First-principles data

silica (SiO2) (No. 46) was studied in PBEsol, where its lattice parameter a equals 9.875 angstrom, its b-axis lattice constant equals 8.572 angstrom, its cell length c equals 5.118 angstrom, its ρ_calc equals 1.842 g/cm³, its mean nearest-neighbor separation equals 1.616 angstrom and its shortest Si nearest-neighbor distance equals 1.610 angstrom. When SiO2 (phase not stated) is measured, the density is 2.65 g/cm³ (crystalline).
molybdenum (Mo) (at 20 GPa) was studied in PBE, where its lattice parameter a equals 3.089 angstrom, its ρ_calc equals 10.81 g/cm³, its mean nearest-neighbor separation equals 2.675 angstrom, its shortest bond length from Mo to its first coordination sphere equals 2.675 angstrom, its d_max from Mo to its first coordination shell equals 2.675 angstrom and its volume change equals -6.509 %. As measured, Mo (Im-3m) at ambient pressure has a density of 10.28 g/cm³. As measured, Mo (bcc, Im-3m) at ambient pressure has a = 3.142 Å (X-ray diffraction).
MgZnV2F10 (No. 5) was studied in r2SCAN, where its lattice parameter a equals 8.503 angstrom, its b-axis lattice constant equals 6.109 angstrom, its cell length c equals 7.436 angstrom, its ρ_calc equals 3.664 g/cm³, its mean nearest-neighbor separation equals 1.922 angstrom and its conventional unit cell angle β equals 116.5 deg.
Within PBEsol, CaCl2-type calcium bromide (No. 58) (+1.2% biaxial strain in the (100) plane) is found to have a lattice parameter a of 6.414 angstrom, a b-axis lattice constant of 6.933 angstrom, a cell length c of 4.356 angstrom, a ρ_calc of 3.427 g/cm³, a mean nearest-neighbor separation of 2.881 angstrom and a shortest bond length from Ca to its first coordination sphere of 2.881 angstrom. As measured, CaBr2 (Pnnm) has a = 6.584, b = 6.871, c = 4.342 Å (diffraction, on the paper's own axes). As measured, unstrained CaBr2 (Pnnm) has a density of 3.4 g/cm³ (298 K).
NiFe (No. 166) was studied in PBE, where its lattice parameter a equals 2.512 angstrom, its cell length c equals 12.40 angstrom, its ρ_calc equals 8.416 g/cm³ and its mean nearest-neighbor separation equals 2.512 angstrom. Experiment gives NiFe (tetrataenite, P4/mmm) a density of 8.275 g/cm³ (calculated from cell).
Sr2RuNbO6 (No. 87) (+1.5% biaxial strain in the (001) plane) was studied in PBEsol, where its lattice parameter a equals 5.660 angstrom, its cell length c equals 7.875 angstrom, its ρ_calc equals 6.125 g/cm³, its mean nearest-neighbor separation equals 2.122 angstrom, its shortest bond length from Sr to its first coordination sphere equals 2.691 angstrom and its d_max from Sr to its first coordination shell equals 2.928 angstrom.
Within PBEsol, NaN3 (C2/m) (at 6 GPa) is found to have a lattice parameter a of 5.582 angstrom, a b-axis lattice constant of 3.462 angstrom, a cell length c of 4.909 angstrom, a ρ_calc of 2.303 g/cm³, a mean nearest-neighbor separation of 1.466 angstrom and a shortest bond length from Na to its first coordination sphere of 2.333 angstrom. As measured, NaN3 (C2/m) has a = 6.211, b = 3.658, c = 5.323 Å (on the paper's own axes). As measured, NaN3 (F5_1, trigonal, R-3m) at ambient pressure has a density of 1.846 g/cm³.
Within PBEsol, WMoSi4 (No. 3) (+0.8% biaxial strain in the (010) plane) is found to have a lattice parameter a of 6.640 angstrom, a b-axis lattice constant of 4.560 angstrom, a cell length c of 7.991 angstrom, a ρ_calc of 8.074 g/cm³, a mean nearest-neighbor separation of 2.572 angstrom and a shortest bond length from Si to its first coordination sphere of 2.565 angstrom.
CuAu-ordered copper indium diselenide was studied in r2SCAN, where its lattice parameter a equals 4.126 angstrom, its cell length c equals 5.777 angstrom, its ρ_calc equals 5.678 g/cm³, its mean nearest-neighbor separation equals 2.474 angstrom, its shortest bond length from Se to its first coordination sphere equals 2.425 angstrom and its d_max from Se to its first coordination shell equals 2.619 angstrom. Experiment gives CuInSe2 (I-42d) a density of 5.75 g/cm³.
Within PBE+U, Sm3NiCrO8 (No. 2) is found to have a lattice parameter a of 5.681 angstrom, a b-axis lattice constant of 7.037 angstrom and a cell length c of 8.976 angstrom.
Cs3AuTe (P63/mmc) was studied in PBEsol, where its lattice parameter a equals 8.475 angstrom, its cell length c equals 9.737 angstrom, its ρ_calc equals 3.966 g/cm³, its mean nearest-neighbor separation equals 3.668 angstrom, its shortest bond length from Cs to its first coordination sphere equals 3.525 angstrom and its d_max from Cs to its first coordination shell equals 3.525 angstrom.
Within PBEsol, RuCoNi (No. 107) is found to have a lattice parameter a of 2.552 angstrom, a cell length c of 10.46 angstrom, a ρ_calc of 10.66 g/cm³ and a mean nearest-neighbor separation of 2.478 angstrom.
Within PBE, Mg8S7Se (No. 156) (+1% uniaxial strain along [1-100]) is found to have a lattice parameter a of 4.082 angstrom, a cell length c of 26.34 angstrom, a ρ_calc of 2.190 g/cm³, a mean nearest-neighbor separation of 2.472 angstrom, a shortest bond length from Mg to its first coordination sphere of 2.461 angstrom and a d_max from Mg to its first coordination shell of 2.596 angstrom.
Within PBE, Zn2SeTe (No. 115) (+1% uniaxial strain along [110]) is found to have a lattice parameter a of 4.235 angstrom, a cell length c of 5.925 angstrom, a ρ_calc of 5.271 g/cm³, a mean nearest-neighbor separation of 2.556 angstrom, a shortest bond length from Te to its first coordination sphere of 2.645 angstrom and a d_max from Te to its first coordination shell of 2.645 angstrom.
Within PBEsol, Ba2SrTi3O9 (No. 65) (+1% biaxial strain in the (001) plane) is found to have a lattice parameter a of 5.641 angstrom, a b-axis lattice constant of 16.91 angstrom, a cell length c of 3.921 angstrom, a ρ_calc of 5.772 g/cm³, a mean nearest-neighbor separation of 2.138 angstrom and a shortest bond length from Ba to its first coordination sphere of 2.794 angstrom.
In3PAsSb (No. 8) (+2.25% biaxial strain in the (001) plane) was studied in PBE, where its lattice parameter a equals 15.01 angstrom, its b-axis lattice constant equals 4.523 angstrom, its cell length c equals 6.144 angstrom, its ρ_calc equals 5.044 g/cm³, its mean nearest-neighbor separation equals 2.670 angstrom and its shortest bond length from As to its first coordination sphere equals 2.689 angstrom.
A sheet of W2MoS5Se (+1% uniaxial strain along a shortest lattice vector) was studied in PBEsol, where its lattice parameter a equals 5.535 angstrom, its b-axis lattice constant equals 9.474 angstrom, its mean nearest-neighbor separation equals 2.408 angstrom, its thickness between the outermost atoms equals 3.277 angstrom, its shortest bond length from S to its first coordination sphere equals 2.392 angstrom and its d_max from S to its first coordination shell equals 2.407 angstrom.
Within PBE+D3(BJ), Hg3S2Se (No. 5) (-1% biaxial strain in the (001) plane) is found to have a lattice parameter a of 7.207 angstrom, a b-axis lattice constant of 4.187 angstrom, a cell length c of 19.32 angstrom, a ρ_calc of 8.485 g/cm³, a mean nearest-neighbor separation of 2.432 angstrom and a shortest bond length from S to its first coordination sphere of 2.398 angstrom.
Y3BiO4Se2 (Amm2) (-0.5% biaxial strain in the (010) plane) was studied in r2SCAN, where its lattice parameter a equals 5.397 angstrom, its b-axis lattice constant equals 5.443 angstrom, its cell length c equals 12.04 angstrom, its ρ_calc equals 6.547 g/cm³, its mean nearest-neighbor separation equals 2.429 angstrom and its shortest bond length from Y to its first coordination sphere equals 2.223 angstrom.
Within PBE, TiMoSi4 (No. 22) (+4.5% uniaxial strain along [001]) is found to have a lattice parameter a of 4.651 angstrom, a b-axis lattice constant of 8.144 angstrom, a cell length c of 8.945 angstrom, a ρ_calc of 5.021 g/cm³, a mean nearest-neighbor separation of 2.571 angstrom and a shortest bond length from Ti to its first coordination sphere of 2.623 angstrom.
Sn4SSeTe2 (No. 10) (+3% biaxial strain in the (001) plane) was studied in PBE, where its lattice parameter a equals 7.751 angstrom, its b-axis lattice constant equals 4.493 angstrom, its cell length c equals 7.376 angstrom, its ρ_calc equals 5.807 g/cm³, its mean nearest-neighbor separation equals 3.051 angstrom and its shortest bond length from Sn to its first coordination sphere equals 2.981 angstrom.
Within PBEsol, ZrPtSi2 (No. 31) (-3% biaxial strain in the (001) plane) is found to have a lattice parameter a of 3.942 angstrom, a b-axis lattice constant of 5.578 angstrom, a cell length c of 5.492 angstrom, a ρ_calc of 9.417 g/cm³, a mean nearest-neighbor separation of 2.518 angstrom and a shortest bond length from Zr to its first coordination sphere of 2.703 angstrom.
CuSnF6 (No. 148) was studied in PBE, where its lattice parameter a equals 5.357 angstrom, its cell length c equals 13.99 angstrom, its ρ_calc equals 4.244 g/cm³ and its mean nearest-neighbor separation equals 2.012 angstrom. When it is measured, a = 5.13, c = 13.82 Å (LiSbF6 type).
Hf3VCN3 (No. 38) (spins ferromagnetic) was studied in PBE, where its lattice parameter a equals 3.169 angstrom, its b-axis lattice constant equals 8.990 angstrom, its cell length c equals 6.319 angstrom, its ρ_calc equals 11.81 g/cm³ and its mean nearest-neighbor separation equals 2.210 angstrom.